TmHO (F-43m, no. 216) by HSE06 (remark: 4f levels left out) => calculated energy band gap 5.10 eV
SrCuHg2F8 (P-1) by r2SCAN+U => calculated energy band gap 2.56 eV
KYZnSe3 (Cmcm, no. 63) by HSE06 => calculated energy band gap 3.01 eV
Sc4MnZn (P-1) by r2SCAN => calculated energy band gap 0.00 eV
Ba4RhNBr2 (P2/m) by HSE06 => calculated energy band gap 0.70 eV
Cs2PoBr4Cl2 (I4/mmm) by r2SCAN+rVV10 => calculated energy band gap 2.86 eV
PdP3O9 (Cc, no. 9) by HSE06 => calculated energy band gap 2.42 eV
CaMgSbI (R-3m, no. 166) by r2SCAN+rVV10 => calculated energy band gap 1.83 eV
ordered Ta0.5Nb0.5O2 (P2/c, no. 13) by HSE06 => calculated energy band gap 0.14 eV
C34H30N2NiO12 (P-1, no. 2) by HSE06 => calculated energy band gap 3.29 eV
Sr2NiZn2As3 (P6_3/mmc, no. 194) by HSE06 => calculated energy band gap 0.00 eV
Sr2PtGa3 (P6_3/mmc, no. 194) by r2SCAN => calculated energy band gap 0.00 eV
PaTaO5 (C2/c, no. 15) by HSE06 => calculated energy band gap 4.43 eV
Ni2MnSbO6 (P1, no. 1) by HSE06 => calculated energy band gap 2.44 eV
SrRuO3 (monostrontium ruthenate) (Cm, no. 8) by GW (G0W0@HSE06) => calculated energy band gap 1.13 eV; vs observed: SrRuO3 (Pnma): band gap 0 eV (a metal, no gap)
Ni5In3Ge2 (Cmcm, no. 63) by r2SCAN => calculated energy band gap 0.00 eV
La3SbO7 (Cmcm, no. 63) by GW (G0W0@r2SCAN) => calculated energy band gap 5.13 eV
CaAl2Si2 (P-3m1, no. 164) by r2SCAN => calculated energy band gap 0.00 eV; vs observed: band gap 0 eV (CaAl2Si2 type, a metal, no gap)
Gd2Te3 (gadolinium sesquitelluride) (Pnma, no. 62) by HSE06 => calculated energy band gap 0.47 eV
Ag2MnPuO6 (R-3, no. 148) by HSE06 => calculated energy band gap 1.11 eV
cubic sodium niobium oxide by HSE06 => calculated energy band gap 2.97 eV; vs observed: optical gap 3.29 eV (cubic, powder, polymerised gel synthesis, UV-visible absorption)
ScVRu (Cmcm, no. 63) by r2SCAN => calculated energy band gap 0.00 eV
SrPt3Au2 (P6/mmm) by r2SCAN => calculated energy band gap 0.00 eV
BaPd4Sn4 (I4/m, no. 87) by r2SCAN => calculated energy band gap 0.00 eV